Calculated properties

Formula, Space group, Theory, Volume [Å3/atom], measured
YSbSe₃, "R3m, No. 160", r2SCAN meta-GGA, 28.5, -
YSc₂Zn intermetallic, "Pnma, No. 62", r2SCAN meta-GGA, 24.0, -
lithium nickel oxide Li₂Ni₅O₉, "P1, No. 1", r2SCAN meta-GGA, 9.4, -
yttrium germanide Y₃Ge₄, "Cmcm, No. 63", r2SCAN+rVV10, 21.9, -
manganese niobium oxide MnNb₂O₆, "Pbcn, No. 60", r2SCAN meta-GGA, 11.7, volume = 11.73 Å³/atom (diffraction)
ZnSc₂O₄ spinel, -, r2SCAN+rVV10, 11.8, -
hafnium nickel germanide Hf₃Ni₄Ge₄, "Immm, No. 71", r2SCAN meta-GGA, 14.7, -
ordered Mg₀.₂₅Hg₀.₂₅Cd₀.₅Se, "I4̄2m, No. 121", HSEsol, 27.5, -